When Fe4Os3Ir9 [Pm-3n, No. 223] is calculated with r2SCAN, the bulk modulus K is 309 GPa.

We ran r2SCAN+rVV10 on o'-phosphorus pentoxide and found that its volume per atom is 11.3 Å^3/atom. Experimentally, P2O5 (Pnma) has a volume of 11.50 Å³/atom (233 K, diffraction).